DFT results

Crystal; Symmetry; Theory; Volume [Å³ per atom]; measured
CuPt; P4/mmm, no. 123; PBEsol; 13.3; -
Mg₈As₄BrCl₃; R-3m, no. 166; SevenNet-0 (machine-learned potential); 22.1; -
HfTiZr2O8; P1; PBE; 11.6; -
cubic cesium lead chloride; -; MACE-MPA-0+D3(BJ) (machine-learned potential); 36.8; volume 35.22 Å³/atom (diffraction)